* Ba2H2AtCl in P4mm, No. 99: optB88-vdW volume 28.1 Å³ per atom
* CaIn3Al in I4mm, No. 107, at 2 GPa: GGA-PBEsol volume 24.7 Å³ per atom
* sodium peroxide (NaO) in C2/m, No. 12: PBEsol+D3 volume 13.4 Å³ per atom [lab value: NaO (P-62m): volume = 12.48 Å³/atom (diffraction)]
* Sc4NO3 in Pm-3m, No. 221: r²SCAN volume 11.0 Å³ per atom
* Hf2ZrS4Te2 in P3m1, at 1 GPa: r2SCAN+D3(BJ) volume 24.3 Å³ per atom
* Cu3SeS in R3, No. 146: r2SCAN+SOC volume 15.9 Å³ per atom
* MgHg2S3 in Imm2, No. 44: PET-OMat-S (machine-learned potential) volume 25.6 Å³ per atom
* Sn3Ge2Si in I-4m2, No. 119: GGA-PBEsol volume 28.0 Å³ per atom
* Ag2CdSiSe4 in I-42m, No. 121: SevenNet-l3i5+D3(BJ) (machine-learned potential) volume 25.4 Å³ per atom
* Pd3MgCu2 in P-3m1, No. 164: GGA-PBEsol volume 13.9 Å³ per atom
* Sn3Pb3Si2 in P3m1, +1% biaxial strain in the (0001) plane: MS1 volume 33.5 Å³ per atom
* LaHTeSe in Pm, No. 6: MACE-MPA-0 (machine-learned potential) volume 28.0 Å³ per atom
* TaIrGe in F-43m, No. 216, (110) in-plane biaxial strain of +1.6%: GGA-PBEsol volume 17.9 Å³ per atom
* orthorhombic lanthanum yttrium oxide in Pnma, No. 62: r2SCAN+D3(BJ)-ATM volume 15.2 Å³ per atom
* CaLaPt4 in Immm, No. 71: rMS-RPBEl volume 22.4 Å³ per atom
* Pb5Se4Te in R3m, No. 160: r²SCAN volume 33.7 Å³ per atom